DFT results

rock-salt HfC (space group Fm-3m); GGA-PBE; electronic density of states near the Fermi level (within about 0.2 eV): 0.141 states/eV per atom; Hill shear modulus: 184.8 GPa; Hill Young's modulus E_H: 441.5 GPa; C11: 513.9 GPa; C12: 104.2 GPa; C44: 172.6 GPa [experiment: shear modulus 193 GPa (300 K), Young's modulus 410 GPa (ceramic), C11 500 GPa (B1 NaCl, 298 K), C12 114 GPa (B1 NaCl, 298 K), C44 180 GPa]
ordered TiS1.4Se0.6 (space group P3m1, no. 156); PBE+D3(BJ); cell volume per atom: 18.7 A^3/atom
O8 Si1 Ti3 (space group P2/m, no. 10), -3.6% equibiaxial strain in (001); LAK; computed energy gap: 2.34 eV
Co1 Fe9 Pd2 (space group P4/mmm, no. 123), -0.75% equibiaxial strain in (001); GGA-PBEsol; magnetic moment per atom: 2.19 Bohr magnetons per atom